Relaxed structures from a DFT study of Be on Ca's site in CaF2 (Fm-3m)

They can include metastable forms and reference structures, such as a clean host or a free molecule. Learned potentials proposed many of the starting structures, and made any amorphous part.

A periodic cell (BeCa19F40), relaxed in r2SCAN with forces of up to 0.16 eV/Å left:
60
Lattice="-2.7192 5.4383 8.1575 8.1575 5.4383 2.7192 -8.1575 5.4383 -2.7192" pbc="T T T"
F -7.042 6.493 -1.905
F -4.183 6.814 -1.332
Ca -5.454 5.375 -0.02
Ca -0.001 5.42 0.017
Ca -2.728 8.153 0.043
Ca -2.686 2.696 0.068
F -6.803 6.812 1.208
F -4.081 4.053 1.335
F 1.42 6.658 1.343
F -1.342 6.776 1.348
F 1.326 3.907 1.385
F -1.366 4.136 1.403
F 4.017 4.119 1.382
F -4.103 6.762 1.417
F -1.47 9.434 1.448
F -4.148 9.482 1.374
F 1.529 9.3 1.522
Ca -0.091 2.707 2.746
Ca 2.703 5.402 2.744
Ca -2.733 5.452 2.732
Ca -5.473 8.137 2.716
Ca -0.023 8.185 2.688
Ca -2.722 10.862 2.697
F -1.389 6.798 4.045
F 1.322 4.079 4.088
F 1.326 6.814 4.067
F 4.007 6.768 4.064
F -6.915 9.49 4.069
F -4.136 9.524 4.075
F -1.357 9.54 4.114
F 1.344 9.55 4.15
F -4.09 12.244 4.085
F -1.374 4.068 4.183
F -4.1 6.825 4.195
F -1.379 12.226 4.168
F 6.638 6.927 4.259
F -9.775 10.086 4.305
Ca 0.021 5.464 5.397
Ca -2.707 8.227 5.382
Ca 2.712 8.155 5.423
Ca -5.463 10.86 5.438
Ca 0.007 10.913 5.446
Ca -2.784 13.592 5.464
F -1.215 7.01 6.642
F 4.088 9.531 6.739
F 1.382 6.78 6.808
F -4.05 9.37 6.817
F -6.719 9.525 6.804
F 1.389 9.511 6.831
F -1.332 9.632 6.819
F -4.109 12.099 6.809
F 1.367 12.209 6.779
F -1.369 12.43 6.84
F -3.549 6.51 7.055
Be -2.14 6.025 7.571
Ca 0.046 8.211 8.163
Ca 2.767 10.819 8.19
Ca 0.048 13.566 8.235
F 3.89 9.296 9.386
F 1.535 12.251 9.507

A periodic cell (BeCa19F40, charge +2), relaxed in r2SCAN with forces of up to 0.23 eV/Å left:
60
Lattice="-2.7192 5.4383 8.1575 8.1575 5.4383 2.7192 -8.1575 5.4383 -2.7192" pbc="T T T"
F -3.992 4.069 -1.312
F -4.287 6.821 -1.33
Ca -2.635 2.697 0.03
Ca 0.011 5.459 0.046
Ca -5.335 5.307 0.109
Ca -2.807 8.101 0.051
F -0.971 9.565 1.022
F -6.797 6.788 1.13
F 1.385 3.923 1.367
F -4.008 4.033 1.448
F -1.332 4.172 1.435
F 1.357 6.742 1.393
F -4.074 6.752 1.387
F 4.084 6.79 1.376
F -3.95 9.516 1.387
F 1.522 9.494 1.508
F -1.383 6.916 1.591
Ca 2.785 5.433 2.724
Ca -5.423 8.149 2.688
Ca -2.713 10.977 2.708
Ca -0.082 2.775 2.773
Ca -2.735 5.425 2.787
Ca 0.129 8.215 2.76
F -1.403 9.511 3.934
F -4.013 6.879 4.029
F -4.201 9.63 4.04
F 1.436 4.051 4.056
F 1.374 6.775 4.083
F 4.08 6.804 4.089
F -6.886 9.489 4.134
F -4.113 12.255 4.129
F -1.373 12.268 4.131
F -1.325 4.135 4.238
F 6.859 6.847 4.157
F 1.376 9.516 4.181
F -1.321 6.867 4.618
Ca 0.21 5.353 5.417
Ca -2.91 8.384 5.407
Ca 0.005 10.907 5.412
Ca -2.747 13.55 5.426
Ca 2.747 8.166 5.474
Ca -5.502 10.92 5.489
F -1.475 6.691 6.541
F -4.092 6.939 6.707
F 1.365 12.276 6.729
F 1.28 6.828 6.818
F -1.35 9.484 6.757
F 1.409 9.6 6.804
F -4.083 9.675 6.847
F -1.36 12.271 6.827
F 4.1 9.54 6.879
F -4.12 12.344 6.891
F -1.727 14.958 7.185
Be -3.012 15.318 7.884
F -1.647 6.559 8.118
Ca 0.125 8.329 8.126
Ca 2.75 11.005 8.137
Ca 0.031 13.572 8.256
F 1.447 9.537 9.528
F 4.085 9.649 9.551

A periodic cell (BeCa19F40, charge +2, atomic moments summing to 1.9 μB), relaxed in r2SCAN with forces of up to 0.15 eV/Å left:
60
Lattice="-2.7192 5.4383 8.1575 8.1575 5.4383 2.7192 -8.1575 5.4383 -2.7192" pbc="T T T"
F -3.986 4.068 -1.303
F -4.29 6.81 -1.331
Ca 0.015 5.46 0.027
Ca -2.751 8.136 0.014
Ca -2.665 2.737 0.068
Ca -5.322 5.378 0.141
F 0.202 0.735 0.193
F -0.916 9.485 1.048
F -6.782 6.823 1.166
F 1.381 3.882 1.377
F -4.001 4.073 1.442
F -1.324 4.128 1.437
F 1.406 6.72 1.38
F -4.041 6.808 1.411
F -1.341 6.846 1.395
F -3.946 9.523 1.383
F 1.609 9.453 1.541
Ca 2.781 5.406 2.736
Ca 0.086 8.144 2.748
Ca -5.426 8.192 2.717
Ca -0.055 2.823 2.834
Ca -2.67 5.472 2.791
Ca -2.733 10.911 2.774
F -1.341 9.545 3.961
F 1.404 4.118 4.108
F -4.054 6.849 4.07
F -1.305 6.84 4.118
F 1.428 6.799 4.095
F 4.123 6.799 4.09
F -6.893 9.544 4.109
F -4.124 9.558 4.099
F -4.066 12.246 4.112
F -1.378 12.291 4.127
F 6.804 6.839 4.219
F 1.393 9.521 4.152
F -1.339 4.119 4.26
Ca -2.697 8.231 5.406
Ca 0.004 10.919 5.399
Ca 0.064 5.502 5.455
Ca 2.767 8.172 5.465
Ca -5.471 10.907 5.456
Ca -2.747 13.594 5.474
F -4.199 6.975 6.658
F 1.368 12.275 6.727
F 1.397 6.846 6.817
F -1.28 6.869 6.758
F -4.061 9.591 6.828
F -1.35 9.573 6.761
F 1.37 9.57 6.778
F -4.144 12.316 6.817
F -1.363 12.277 6.813
F 4.099 9.534 6.86
F -1.673 14.945 7.194
Be -2.92 15.552 7.948
Ca 0.064 8.254 8.088
Ca 2.705 10.918 8.104
Ca 0.026 13.574 8.179
F 1.423 9.521 9.5
F 1.38 12.25 9.523
F 4.122 9.759 9.587

A periodic cell (BeCa19F40, charge -2), relaxed in r2SCAN with forces of up to 0.17 eV/Å left:
60
Lattice="-2.7192 5.4383 8.1575 8.1575 5.4383 2.7192 -8.1575 5.4383 -2.7192" pbc="T T T"
F -6.672 6.934 -1.262
Ca -2.748 2.789 -0.019
Ca -5.453 5.489 -0.048
Ca -2.74 8.324 0.143
F -1.29 6.764 1.127
F -4.063 4.127 1.282
F -1.378 4.116 1.33
F 1.347 6.805 1.294
F -4.304 9.649 1.348
F 1.337 4.121 1.357
F 3.96 4.173 1.377
F -4.166 6.788 1.354
F -6.792 6.896 1.412
F 1.55 9.399 1.488
F -2.495 8.41 2.501
Ca -0.103 8.274 2.58
Ca 0.035 2.764 2.712
Ca 2.665 5.547 2.69
Ca -2.681 5.576 2.655
Ca -2.726 10.753 2.72
Ca -5.361 8.193 2.765
Be 6.999 5.618 3.057
F -9.441 9.441 3.935
F -1.379 4.116 3.993
F -1.24 6.758 4.014
F 1.365 6.912 4.034
F 4.124 6.856 4.044
F 6.889 6.895 3.986
F -4.065 12.274 3.971
F -1.342 12.25 3.998
F 1.305 4.147 4.072
F -6.754 9.544 4.061
F 1.405 9.61 4.108
F -4.048 6.814 4.248
F -4.089 9.586 4.175
F -1.21 9.641 4.168
Ca -2.562 8.19 5.32
Ca 2.742 8.207 5.395
Ca -5.424 10.943 5.407
Ca -2.681 13.588 5.368
Ca -0.012 5.455 5.452
Ca 0.084 10.95 5.456
F 4.112 9.617 6.638
F -3.866 11.968 6.607
F -1.254 6.933 6.675
F 1.404 6.817 6.777
F -3.98 9.249 6.791
F 1.395 9.517 6.807
F -6.708 9.604 6.755
F -1.273 9.565 6.791
F -1.27 12.245 6.771
F -6.683 12.312 6.811
F 1.441 12.255 6.82
F -4.037 6.33 7.121
Ca -2.662 10.822 8.094
Ca -0.01 13.664 8.119
Ca 0.009 8.148 8.162
Ca 2.734 10.81 8.178
F 3.736 9.044 9.128
F 1.399 12.322 9.484

A periodic cell (BeCa19F40, charge -4), relaxed in r2SCAN with forces of up to 0.15 eV/Å left:
60
Lattice="-2.7192 5.4383 8.1575 8.1575 5.4383 2.7192 -8.1575 5.4383 -2.7192" pbc="T T T"
F -5.694 7.877 -0.233
Ca -2.726 2.693 -0.102
Ca -5.69 5.546 -0.068
Ca -2.899 8.137 -0.107
Ca -0.046 5.453 0.011
Be -0.136 0.844 0.941
F -4.147 4.054 1.277
F -1.403 6.59 1.311
F -4.025 6.707 1.293
F 1.287 6.798 1.33
F -1.464 3.825 1.44
F 1.196 4.287 1.443
F 3.933 6.805 1.442
F -4.127 9.596 1.356
F -1.668 9.08 1.506
F 1.565 9.298 1.499
F -6.79 6.764 1.677
Ca -2.742 5.343 2.645
Ca 2.678 5.436 2.739
Ca -5.343 8.142 2.651
Ca -0.027 8.243 2.696
Ca -2.482 10.856 2.661
Ca 0.167 2.702 2.852
F 6.499 6.173 3.315
F -4.133 6.652 3.887
F -1.452 6.756 3.956
F 1.326 6.828 3.984
F -9.394 9.49 3.998
F -1.358 4.116 4.083
F 4.109 6.824 4.124
F -6.705 9.357 4.082
F -3.981 9.426 4.061
F -3.923 12.2 4.096
F 1.379 4.162 4.206
F -1.365 9.481 4.217
F 1.365 9.495 4.189
F -1.364 12.336 4.212
Ca 0.01 5.446 5.448
Ca 2.727 8.111 5.42
Ca -5.344 10.806 5.364
Ca -0.023 10.844 5.472
Ca -2.721 13.66 5.507
Ca -2.644 8.11 5.563
F -4.468 7.13 6.309
F -0.674 7.337 6.288
F -6.778 12.169 6.498
F 1.695 6.501 6.556
F -6.714 9.538 6.741
F 4.078 9.453 6.747
F 1.362 9.391 6.83
F -4.042 9.608 6.814
F -4.114 12.239 6.794
F -1.413 12.27 6.838
F -1.371 9.681 6.896
F 1.276 12.128 6.931
Ca 2.691 10.835 8.133
Ca -0.01 13.611 8.162
Ca -0.245 8.18 8.314
F 3.912 9.423 9.413
F 1.276 9.618 9.462

A periodic cell (BeCa19F40, charge -4, atomic moments summing to 0.7 μB), relaxed in r2SCAN with forces of up to 0.19 eV/Å left:
60
Lattice="-2.7192 5.4383 8.1575 8.1575 5.4383 2.7192 -8.1575 5.4383 -2.7192" pbc="T T T"
F -5.832 7.763 -0.325
Ca -2.785 8.18 -0.065
Ca -2.615 2.639 0.006
Ca -5.561 5.518 -0.04
Ca -0.027 5.457 -0.003
Be -0.5 0.899 0.874
F -4.137 4.081 1.305
F -1.432 4.158 1.313
F -1.359 6.721 1.282
F -4.027 6.764 1.29
F -4.156 9.559 1.336
F 1.249 4.266 1.397
F 1.318 6.797 1.361
F 3.983 6.784 1.425
F -6.793 6.722 1.635
F 1.619 9.285 1.558
F -1.697 9.09 1.67
Ca -2.719 5.425 2.643
Ca -2.553 10.934 2.632
Ca 2.691 5.439 2.734
Ca -5.379 8.154 2.674
Ca 0.017 8.204 2.716
Ca 0.064 2.685 2.758
F 6.31 5.785 3.019
F -4.073 6.742 3.906
F -1.366 4.112 4.034
F -1.373 6.788 3.971
F -9.356 9.419 3.972
F -3.992 9.502 4.015
F 1.345 6.817 4.054
F 4.042 6.811 4.116
F -6.702 9.453 4.084
F -3.984 12.241 4.073
F 1.349 4.125 4.164
F -1.32 9.543 4.203
F 1.354 9.506 4.186
F -1.32 12.266 4.274
Ca 0.006 5.433 5.437
Ca -2.668 8.165 5.438
Ca 2.74 8.152 5.442
Ca -5.349 10.84 5.381
Ca 0.005 10.845 5.542
Ca -2.684 13.632 5.468
F -4.402 7.145 6.313
F -1.068 7.018 6.512
F -6.708 12.161 6.618
F 1.514 6.679 6.698
F 4.094 9.517 6.737
F -3.988 9.611 6.742
F -6.66 9.511 6.774
F -4.052 12.232 6.77
F 1.36 9.424 6.859
F -1.341 9.572 6.882
F -1.35 12.233 6.875
F 1.371 12.194 6.909
Ca 2.714 10.838 8.191
Ca 0.036 13.609 8.184
Ca -0.214 8.096 8.313
F 3.96 9.361 9.351
F 1.289 9.559 9.487

A periodic cell (BeCa19F40, charge -3, atomic moments summing to 0.4 μB), relaxed in r2SCAN:
60
Lattice="-2.7192 5.4383 8.1575 8.1575 5.4383 2.7192 -8.1575 5.4383 -2.7192" pbc="T T T"
F -6.637 6.936 -1.246
Ca -2.747 2.721 -0.013
Ca -5.423 5.487 -0.042
Ca -2.76 8.412 0.147
F -1.325 6.753 1.114
F -4.038 4.135 1.281
F -1.376 4.103 1.333
F 1.331 6.777 1.293
F 1.312 4.112 1.356
F 3.881 4.149 1.358
F -4.175 6.793 1.362
F -6.794 6.906 1.435
F -4.387 9.639 1.399
F 1.667 9.315 1.582
F -2.509 8.423 2.492
Ca -2.688 5.574 2.639
Ca -0.117 8.295 2.553
Ca -2.71 10.761 2.64
Ca 0.036 2.732 2.697
Ca 2.689 5.559 2.703
Ca -5.351 8.18 2.785
Be 6.873 5.584 2.987
F -9.412 9.442 3.899
F -1.393 4.092 3.975
F -1.268 6.744 3.997
F 1.345 6.92 4.05
F 6.866 6.906 3.991
F -1.336 12.239 4.013
F -4.049 12.296 3.966
F 1.262 4.153 4.053
F 4.03 6.918 4.081
F -6.743 9.555 4.052
F 1.431 9.647 4.15
F -4.071 6.818 4.243
F -4.072 9.585 4.186
F -1.204 9.606 4.196
Ca -2.573 8.166 5.344
Ca -0.007 5.47 5.421
Ca 2.732 8.24 5.42
Ca -5.389 10.951 5.406
Ca -2.681 13.583 5.376
Ca 0.079 10.938 5.461
F -1.182 6.959 6.645
F 4.113 9.646 6.643
F -3.812 11.932 6.578
F -6.658 9.604 6.741
F 1.43 6.816 6.78
F -3.979 9.245 6.812
F 1.393 9.535 6.837
F -1.278 9.572 6.81
F -6.664 12.299 6.809
F -1.251 12.25 6.772
F 1.437 12.257 6.836
F -3.853 6.416 7.027
Ca -2.675 10.822 8.106
Ca -0.02 13.679 8.112
Ca 0.015 8.142 8.166
Ca 2.742 10.814 8.28
F 3.664 8.951 9.057
F 1.353 12.353 9.45

A periodic cell (BeCa19F40, charge -1, atomic moments summing to 0.3 μB), relaxed in r2SCAN:
60
Lattice="-2.7192 5.4383 8.1575 8.1575 5.4383 2.7192 -8.1575 5.4383 -2.7192" pbc="T T T"
F -7.049 6.53 -1.902
F -4.183 6.818 -1.33
Ca -5.45 5.345 -0.049
Ca -0.007 5.388 0.04
Ca -2.709 8.162 0.035
Ca -2.691 2.698 0.061
F -6.781 6.787 1.137
F -4.09 4.06 1.335
F 1.322 3.904 1.377
F -1.393 4.131 1.372
F 4.024 4.109 1.377
F 1.403 6.671 1.362
F -4.125 6.786 1.393
F -1.353 6.776 1.361
F -1.45 9.435 1.441
F -4.137 9.497 1.361
F 1.539 9.297 1.482
Ca 2.724 5.444 2.718
Ca -2.764 5.481 2.711
Ca -5.538 8.163 2.704
Ca 0.006 8.18 2.689
Ca -2.71 10.866 2.683
Ca -0.12 2.732 2.808
F 1.369 4.131 4.017
F -1.463 4.162 4.047
F -1.379 6.813 4.038
F 1.333 6.811 4.09
F 4.017 6.783 4.071
F -4.075 9.534 4.06
F -1.321 9.545 4.101
F -6.729 9.582 4.148
F 1.355 9.554 4.149
F -1.436 12.185 4.128
F -4.077 12.263 4.097
F -4.09 6.838 4.19
F 6.659 6.935 4.241
F -9.861 10.112 4.364
Ca 0.011 5.345 5.42
Ca -2.672 8.234 5.356
Ca 2.706 8.153 5.45
Ca -0.001 10.97 5.446
Ca -5.404 10.897 5.456
Ca -2.67 13.619 5.497
F -1.22 6.979 6.633
F 4.072 9.546 6.737
F 1.377 6.79 6.825
F -4.04 9.371 6.797
F -6.698 9.525 6.802
F 1.377 9.516 6.826
F -1.333 9.577 6.808
F 1.431 12.161 6.829
F -4.112 12.113 6.856
F -1.445 12.225 6.912
F -3.573 6.56 7.062
Be -2.178 6.055 7.596
Ca 0.046 8.206 8.144
Ca 0.023 13.594 8.103
Ca 2.783 10.805 8.192
F 3.917 9.299 9.384
F 1.531 12.241 9.509

A periodic cell (BeCa19F40, charge +1, atomic moments summing to 0.9 μB), relaxed in r2SCAN with forces of up to 0.18 eV/Å left:
60
Lattice="-2.7192 5.4383 8.1575 8.1575 5.4383 2.7192 -8.1575 5.4383 -2.7192" pbc="T T T"
F -4.303 6.806 -1.344
Ca -2.65 2.727 0.001
Ca 0.015 5.455 0.021
Ca -2.767 8.134 0.007
Ca -5.344 5.33 0.097
F 0.234 0.711 0.261
F -6.784 6.812 1.147
F -0.996 9.505 1.069
F 1.395 3.854 1.374
F -4 4.066 1.423
F -1.321 4.124 1.433
F 1.362 6.68 1.395
F -4.063 6.794 1.37
F -1.364 6.848 1.379
F 4.044 6.797 1.378
F -3.962 9.516 1.387
F 1.573 9.388 1.582
Ca 2.779 5.424 2.734
Ca 0.076 8.144 2.746
Ca -5.43 8.179 2.709
Ca -0.055 2.824 2.831
Ca -2.68 5.476 2.771
Ca -2.721 10.905 2.763
F -4.044 6.844 4.012
F -1.347 9.543 3.973
F 1.402 4.12 4.104
F -1.306 6.826 4.107
F 1.437 6.809 4.101
F 4.143 6.797 4.092
F -6.908 9.543 4.104
F -4.127 9.55 4.09
F -4.039 12.243 4.113
F -1.368 12.289 4.13
F 6.82 6.838 4.205
F 1.385 9.523 4.184
F -1.327 4.12 4.264
Ca -2.71 8.202 5.436
Ca 0.012 10.916 5.411
Ca 0.067 5.521 5.46
Ca 2.789 8.18 5.471
Ca -5.461 10.893 5.459
Ca -2.739 13.61 5.478
F -4.215 7.025 6.619
F 1.361 12.288 6.729
F 1.435 6.848 6.811
F -1.246 6.872 6.773
F -6.688 9.516 6.827
F -4.023 9.638 6.818
F -1.319 9.58 6.766
F 1.407 9.591 6.799
F -4.151 12.343 6.806
F -1.367 12.281 6.818
F 4.115 9.543 6.864
F -1.695 14.937 7.223
Be -2.938 15.554 7.987
Ca 0.087 8.254 8.069
Ca 2.734 10.982 8.134
Ca 0.008 13.587 8.223
F 1.425 9.526 9.507
F 4.124 9.773 9.599

A periodic cell (BeCa19F40, charge +3, atomic moments summing to 0.9 μB), relaxed in r2SCAN with forces of up to 0.29 eV/Å left:
60
Lattice="-2.7192 5.4383 8.1575 8.1575 5.4383 2.7192 -8.1575 5.4383 -2.7192" pbc="T T T"
F -4.227 4.068 -1.302
F -4.303 6.823 -1.319
Ca -2.687 2.689 0.031
Ca -0.055 5.448 0.045
Ca -2.721 8.167 0.039
F 0.38 0.723 0.226
Ca -5.329 5.492 0.247
F -0.596 9.417 1.046
F -6.815 6.849 1.212
F 1.381 3.927 1.381
F -4.028 4.096 1.427
F -1.36 4.052 1.444
F 1.355 6.744 1.353
F -4.015 6.847 1.418
F 4.046 6.815 1.357
F -3.902 9.548 1.387
F 1.932 9.468 1.471
F -1.355 6.831 1.558
Ca 2.808 5.427 2.717
Ca -5.393 8.187 2.731
Ca -0.028 2.853 2.839
Ca -2.717 5.435 2.81
Ca 0.121 8.117 2.798
Ca -2.775 10.92 2.82
F -1.393 9.51 3.941
F -4.023 6.863 4.043
F -1.405 12.312 4.037
F 1.457 4.096 4.102
F 7.021 6.701 4.098
F 1.45 6.77 4.099
F 4.192 6.817 4.12
F 1.373 9.541 4.087
F -4.188 9.635 4.099
F -4.124 12.283 4.132
F -1.319 4.149 4.246
F -6.858 9.49 4.158
F -1.278 6.884 4.385
Ca -2.906 8.328 5.444
Ca -0.042 10.867 5.369
Ca -5.523 10.998 5.449
Ca -2.758 13.601 5.447
Ca 0.17 5.387 5.468
Ca 2.742 8.196 5.466
F -1.472 6.74 6.465
F -4.217 7.018 6.683
F -1.405 12.211 6.743
F 1.376 12.224 6.679
F 1.296 6.854 6.812
F -1.442 9.514 6.783
F 1.347 9.581 6.765
F 4.084 9.541 6.876
F -4.299 9.683 6.864
F -4.137 12.352 6.856
F -1.587 14.951 7.142
Be -2.816 15.545 7.904
Ca 0.064 8.306 8.095
Ca 2.752 10.972 8.149
Ca 0.014 13.407 8.061
F 1.449 9.52 9.498
F 4.171 9.773 9.646

A periodic cell (BeCa19F40, charge +3, atomic moments summing to 1 μB), relaxed in r2SCAN with forces of up to 0.11 eV/Å left:
60
Lattice="-2.7192 5.4383 8.1575 8.1575 5.4383 2.7192 -8.1575 5.4383 -2.7192" pbc="T T T"
F -7.736 6.312 -1.696
F -4.08 4.073 -1.347
F -4.295 6.818 -1.343
Ca -2.667 2.812 -0.046
Ca -5.362 5.374 0.092
Ca -2.755 8.022 0.086
Be 0.18 10.233 0.568
F -6.782 6.817 1.189
F -1.076 9.614 1.232
F 1.403 9.541 1.295
F 1.49 3.931 1.387
F -3.995 4.071 1.377
F -1.283 4.091 1.399
F -4.072 6.746 1.42
F -1.305 6.827 1.402
F 1.449 6.756 1.375
F -3.983 9.482 1.356
Ca 2.833 5.417 2.728
Ca -5.443 8.181 2.693
Ca -0.016 2.802 2.796
Ca -2.658 5.431 2.772
Ca 0.072 8.08 2.784
Ca -2.753 10.812 2.791
F -1.333 9.503 4.004
F 1.392 9.507 4.041
F -1.397 12.248 4.044
F 1.412 4.118 4.069
F -1.298 6.802 4.102
F 1.508 6.796 4.073
F 4.266 6.814 4.077
F 6.68 6.8 4.088
F -4.022 6.868 4.055
F -6.991 9.544 4.09
F -4.158 9.527 4.095
F -4.12 12.219 4.082
F -1.322 4.071 4.274
Ca 0.094 5.51 5.374
Ca -2.67 8.221 5.41
Ca 2.789 8.196 5.425
Ca 0.01 10.914 5.361
Ca -2.789 13.551 5.423
Ca -5.486 10.877 5.454
F -4.019 6.856 6.733
F 1.403 9.584 6.731
F 1.363 12.275 6.712
F 1.379 6.849 6.782
F -1.249 6.861 6.775
F 4.123 9.538 6.828
F -4.044 9.56 6.787
F -1.32 9.606 6.769
F -4.139 12.254 6.823
F -1.353 12.388 6.79
F -2.327 15.219 7.236
Ca 2.748 10.978 7.998
Ca 0.093 8.274 8.059
Ca -2.678 10.9 8.156
Ca 0.083 13.517 8.186
F 1.585 9.507 9.466
F 3.779 9.545 9.539
F 1.475 12.23 9.495

A periodic cell (BeCa19F40, charge +3, atomic moments summing to 0.9 μB), relaxed in r2SCAN with forces of up to 0.12 eV/Å left:
60
Lattice="-2.7192 5.4383 8.1575 8.1575 5.4383 2.7192 -8.1575 5.4383 -2.7192" pbc="T T T"
F -7.736 6.315 -1.692
F -4.081 4.074 -1.347
F -4.295 6.817 -1.343
Ca -2.67 2.814 -0.046
Ca -5.362 5.374 0.092
Ca -2.755 8.021 0.086
Be 0.179 10.236 0.569
F -6.781 6.817 1.189
F -1.076 9.615 1.232
F 1.403 9.543 1.294
F 1.49 3.929 1.386
F -3.995 4.071 1.378
F -1.283 4.091 1.399
F -4.071 6.746 1.421
F -1.305 6.827 1.402
F 1.45 6.758 1.376
F -3.983 9.482 1.356
Ca 2.832 5.417 2.726
Ca -5.444 8.181 2.694
Ca -0.013 2.805 2.798
Ca -2.657 5.43 2.773
Ca 0.073 8.08 2.782
Ca -2.753 10.812 2.792
F -1.332 9.503 4.003
F 1.392 9.507 4.04
F -1.394 12.249 4.043
F 1.413 4.119 4.07
F -1.298 6.803 4.101
F 1.507 6.796 4.072
F 4.265 6.813 4.076
F 6.683 6.801 4.088
F -4.023 6.867 4.056
F -6.99 9.544 4.09
F -4.158 9.526 4.094
F -4.116 12.219 4.082
F -1.322 4.071 4.274
Ca 0.093 5.51 5.376
Ca -2.669 8.222 5.409
Ca 2.788 8.194 5.426
Ca 0.011 10.914 5.361
Ca -2.787 13.55 5.423
Ca -5.485 10.879 5.453
F -4.021 6.854 6.733
F 1.402 9.583 6.73
F 1.363 12.275 6.711
F 1.38 6.848 6.782
F -1.253 6.86 6.774
F 4.123 9.537 6.827
F -4.044 9.558 6.787
F -1.32 9.605 6.768
F -4.137 12.253 6.824
F -1.353 12.388 6.791
F -2.329 15.227 7.234
Ca 2.745 10.975 7.996
Ca 0.093 8.271 8.058
Ca -2.676 10.9 8.157
Ca 0.082 13.518 8.185
F 1.583 9.506 9.466
F 3.777 9.545 9.538
F 1.477 12.231 9.495

A periodic cell (BeCa19F40, charge +2), relaxed in r2SCAN with forces of up to 0.13 eV/Å left:
60
Lattice="-2.7192 5.4383 8.1575 8.1575 5.4383 2.7192 -8.1575 5.4383 -2.7192" pbc="T T T"
F -4.282 4.113 -1.351
F -4.039 6.795 -1.309
F -6.676 7.058 -1.169
Ca -2.933 2.915 0.028
Ca -0.013 5.45 -0.002
Ca -5.503 5.567 0.042
Ca -2.761 8.117 0.105
F -1.01 1.577 0.492
F 1.172 10.008 0.977
F 1.384 6.986 1.348
F -1.407 3.921 1.398
F 4.105 4.077 1.381
F -4.16 4.173 1.428
F 1.352 4.262 1.376
F -1.366 6.66 1.415
F -4.162 9.528 1.365
F -6.846 6.839 1.46
F -4.093 6.819 1.51
F -1.496 9.39 1.492
Ca 2.754 5.487 2.719
Ca -0.079 8.157 2.723
Ca -2.801 10.766 2.738
Ca 0.089 2.823 2.775
Ca -2.752 5.439 2.824
Ca -5.471 8.171 2.768
F -1.395 12.245 3.828
F 1.32 9.521 3.942
F -1.356 4.097 4.133
F 1.385 4.131 4.109
F 1.375 6.817 4.053
F 4.194 6.836 4.09
F -9.654 9.542 4.067
F -6.877 9.533 4.095
F -4.126 9.478 4.131
F -1.403 9.535 4.147
F -4.149 12.179 4.064
F -1.368 6.832 4.202
F -4.083 6.757 4.386
Be -10.068 10.631 5.093
Ca -2.718 13.492 5.326
Ca 0.053 5.46 5.39
Ca 2.679 8.149 5.425
Ca -5.506 10.897 5.449
Ca -0.02 10.864 5.391
Ca -2.703 8.227 5.453
F 1.298 9.494 6.731
F -1.368 12.225 6.715
F 1.26 6.822 6.811
F -4.167 9.438 6.811
F -1.393 9.442 6.846
F 4.04 9.458 6.843
F 1.336 12.211 6.809
F -4.079 12.282 6.803
F -1.49 6.497 7.107
Ca 2.592 10.777 8.077
Ca 0.014 13.556 8.107
Ca -0.004 8.192 8.239
F 4.084 9.52 9.513
F 1.529 12.265 9.497
F 4.374 11.045 10.452

A periodic cell (BeCa19F40, charge +2), relaxed in r2SCAN with forces of up to 0.15 eV/Å left:
60
Lattice="-2.7192 5.4383 8.1575 8.1575 5.4383 2.7192 -8.1575 5.4383 -2.7192" pbc="T T T"
F -4.146 4.04 -1.346
F -6.604 6.968 -1.194
Ca -2.635 8.116 -0.073
Ca -2.711 2.776 0.049
Ca -5.348 5.536 0.029
F 1.236 9.431 0.933
F -1.285 9.89 0.996
F 1.425 4.182 1.342
F -4.039 4.106 1.351
F -1.299 4.082 1.441
F -6.759 6.794 1.433
F -3.98 6.794 1.399
F -1.282 6.868 1.365
F 1.465 6.878 1.364
F -3.946 9.468 1.364
Ca 2.853 5.414 2.712
Ca -5.369 8.108 2.719
Ca 0.044 8.114 2.723
Ca -2.744 10.847 2.743
Ca 0.123 2.755 2.775
Ca -2.659 5.428 2.755
Be 7.331 5.71 2.969
F 1.395 9.524 3.903
F 1.458 6.807 4.02
F 7.045 6.806 4.019
F -1.354 9.47 3.962
F -4.142 12.155 4.028
F -1.336 12.187 3.994
F 1.499 4.091 4.076
F -1.272 6.796 4.132
F 4.208 6.793 4.073
F -6.935 9.459 4.057
F -4.098 9.479 4.096
F -3.999 6.756 4.187
F -1.28 4.041 4.317
F -9.843 10.691 5.227
Ca 0.179 5.466 5.335
Ca -2.772 13.43 5.327
Ca -2.699 8.17 5.395
Ca 2.754 8.16 5.392
Ca -5.466 10.82 5.431
Ca 0.049 10.85 5.394
F -1.318 9.44 6.747
F 1.393 9.474 6.737
F 4.157 9.452 6.709
F -1.431 6.593 6.817
F 1.321 6.788 6.78
F -4.063 9.356 6.806
F -4.016 12.058 6.764
F 1.473 12.133 6.796
F -6.693 12.211 6.777
F -1.284 12.335 6.76
F -3.992 6.389 7.122
Ca 2.823 10.729 8.136
Ca 0.069 8.172 8.211
Ca -2.668 10.855 8.152
Ca 0.21 13.404 8.163
F 4.168 9.3 9.373
F 1.434 9.493 9.511
F 1.548 12.189 9.523
